Calculated properties

ωB97X predicts that α-lead(II) oxide (P4/nmm, tetragonal) has a theoretical bandgap of 5.83 eV. As measured, PbO (P4/nmm) has a band gap of 1.94 eV (300 K, optical absorption).